Simulation summary

crystal	space group	case	theory	average volume per atom [A^3/atom]	expt.
rhombohedral BaZrPI	R3m, #160	-1.6% (10$\bar{1}$0) biaxial strain	DFT (PBEsol)	27.7	-
orthorhombic K$_2$Se$_3$	Cmc2$_1$, #36	-	PBE+D3(BJ)	29.6	volume 30.89 Å³/atom (diffraction)
tetragonal Ba$_2$GdB$_{16}$C$_2$	P4/mmm, #123	-	PBE+U	10.3	-
WP2	Cmc21	-1% uniaxial strain along [010]	DFT (PBE)	14.8	unstrained WP2 (Cmc21): volume 14.64 Å³/atom (diffraction)
Si2N2O	Cmc21	-0.8% biaxial strain in the (001) plane	PBEsol+D3(BJ)	11.6	unstrained Si2N2O (Cmc21): volume 11.76 Å³/atom (diffraction)
hexagonal ZrCo$_6$Ge$_6$	P6/mmm, #191	-1.5% (0001) biaxial strain	PET-MAD-S 1.6 (machine-learned potential)	12.6	unstrained ZrCo6Ge6 (P6/mmm): volume 13.32 Å³/atom (diffraction)
rhombohedral Li$_4$Au$_2$GaPb	R3m, #160	-	DFT (PBEsol)	16.5	-
trigonal HfTiVN$_3$	P3m1, #156	-0.8% (10$\bar{1}$0) biaxial strain	DFT (PBEsol)	9.6	-